DFT results

Q: What does PBEsol give for ordered AlP0.875As0.125 [R3m]?
A: The elastic stiffness c13 is 45.92 GPa, the elastic stiffness c33 is 162.9 GPa, the elastic stiffness c44 is 39.55 GPa, the Poisson's ratio (Hill) is 0.275, the Vickers hardness (empirical model) is 6.777 GPa and the longitudinal sound speed in the polycrystalline material is 7.551 km/s.

Task: estimate the PET-OMAD-S (machine-learned potential) result for ScVO4 [Cmcm] (remark: without LO-TO splitting).
Answer: highest Γ-point phonon frequency 921 cm^-1
Experiment gives ScVO4 (I41/a) a highest zone-centre phonon of 826.1 cm⁻¹ (powder, Raman).